Computed values

* cubic HfAg3NaSe4 (P-43m): r²SCAN energy of formation -0.81 eV per atom
* triclinic MgLi2SiSe3S (P1): PET-OMAD-S (machine-learned potential) lowest optical phonon at the zone centre (negative if imaginary) 67.72 cm⁻¹
* MgSb2O6 (P-31m): r²SCAN (remark: doubtful: two programs disagree under PBEsol) energy of formation -1.88 eV per atom [experiment: MgSb2O6 (bystromite (tetragonal), P42/mnm): formation enthalpy -1743 kJ/mol, or -2.007 eV/atom (powder, 298.15 K, high-temperature oxide melt solution calorimetry)]
* Al2Cu (C2/m): HSE (remark: doubtful: it includes the strain energy of another functional's geometry) energy of formation -0.07 eV per atom [experiment: Al2Cu (I4/mcm): formation enthalpy -9.75 kcal/mol, or -0.141 eV/atom (298 K)]
* SrZn2P2 (I4/mmm): GGA-PBEsol lowest optical phonon at the zone centre (negative if imaginary) 73.97 cm⁻¹
* NbNi2 (P6/mmm): GGA-PBEsol (remark: without LO-TO splitting) top optical phonon 279 cm⁻¹
* tetragonal ordered Hf0.5Zr0.5RuSb (P-4m2): GGA-PBEsol lowest optical phonon at the zone centre (negative if imaginary) 92.26 cm⁻¹
* trigonal ZrSiC2 (P3m1): GGA-PBEsol (remark: doubtful) hole mass (harmonic mean over directions) 0.348 m_e
* TlCoCl3 (P63/mmc): HSE net moment 0.60 μB per atom
* rhombohedral CaSrNI (R-3m): DFT-LDA (remark: without LO-TO splitting) top optical phonon 462 cm⁻¹
* tetragonal AgSrSi (I-4m2): r²SCAN energy of formation -0.36 eV per atom
* trigonal InLuY2Mg2 (P-3m1): r2SCAN+D3(BJ)-ATM density of states within about 0.4 eV of the Fermi level 0.698 states/eV per atom, energy of mixing from Mg2Y3In and Mg2Lu3In in the P-3m1 structure -4.790 meV/atom